At the rVV10 level, VZr2Se2S4 [C2/m] shows a Poisson's ratio (Hill) of 0.261.

According to MACE-MPA-0 (machine-learned potential), D019 Fe3Sn [P63/mmc] ((0001) in-plane biaxial strain of -1.2%) has a lowest ω_opt(Γ) (< 0 if imaginary) of 72.44 cm^-1.

At the GAM level, BaRa3Pd2O6 [C2] shows a DOS within ~0.4 eV of EF of 0.312 states/eV per atom.

At the HSE06 level, Ag2SnF6 [P-31m] shows a calculated minimum vertical band gap of 3.434 eV.

According to HSE06, Cu3Ir [I4/mmm] has a formation enthalpy of 0.18 eV/atom.

According to PET-MAD-S 1.6 (machine-learned potential), HfPd2Mg [P63/mmc] has an elastic stiffness constant C44 of 29.07 GPa, a Poisson's ratio (Hill) of 0.349, a longitudinal acoustic velocity (polycrystalline average) of 4.159 km/s, a polycrystalline shear wave velocity of 2.002 km/s and a Debye temperature (elastic) of 258.1 K.

At the SevenNet-0 (machine-learned potential) level, AuRhIn2 [P4/mmm] (remark: without LO-TO splitting) shows a highest phonon wavenumber at q = 0 (without LO–TO splitting) of 157 cm^-1.

According to PBEsol, Ag2CdSiS4 [I-42m] (remark: doubtful) has a mean high-frequency relative permittivity of 6.997 and a directionally averaged long-wavelength refractive index of 2.645.

According to PBEsol+D3(BJ), Cs2SrF4 [I4/mmm] ((001) in-plane biaxial strain of +0.5%) has a strain energy of 0.338 meV atom⁻¹ and an average of the two in-plane principal stresses (tension taken as positive) of 0.486 GPa.

At the r²SCAN+SOC level, TaP [I41md] (-0.8% biaxial strain in the (001) plane) shows a calculated bandgap of 0.00 eV. Measurements on unstrained TaP (I41md) find a band gap of 0 eV (metallic, no gap).

According to OFR2, PtPdSi4 [P4/mmm] has a mean atomic volume of 15.9 Å³/atom.

According to r2SCAN, LaAg2Al2 [I4/mmm] (biaxially strained by +1.5% in the (110) plane, cell otherwise fixed) (remark: without LO-TO splitting) has a highest phonon wavenumber at q = 0 (without LO–TO splitting) of 312 cm^-1.

At the PBEsol level, GeO2 [P21/c] (on the lattice of TiO2) (remark: without LO-TO splitting) shows a highest phonon wavenumber at q = 0 (without LO–TO splitting) of 811 cm^-1. Experiment gives unstrained GeO2 (rutile, P42/mnm) a highest zone-centre phonon of 870 cm⁻¹ (B2g Raman).

At the r²SCAN-L level, AlB2P2As [I-4m2] ((001) in-plane biaxial strain of +1%) shows a mean atomic volume of 15.3 Å³/atom.

At the r²SCAN+rVV10+SOC level, HfSn2 [I4/mmm] shows a mean atomic volume of 22.2 Å³/atom.

At the PET-MAD-S 1.6 (machine-learned potential) level, ZrV3 [Fm-3m] (in the TiV3 lattice) (remark: without LO-TO splitting) shows a highest phonon wavenumber at q = 0 (without LO–TO splitting) of 259 cm^-1.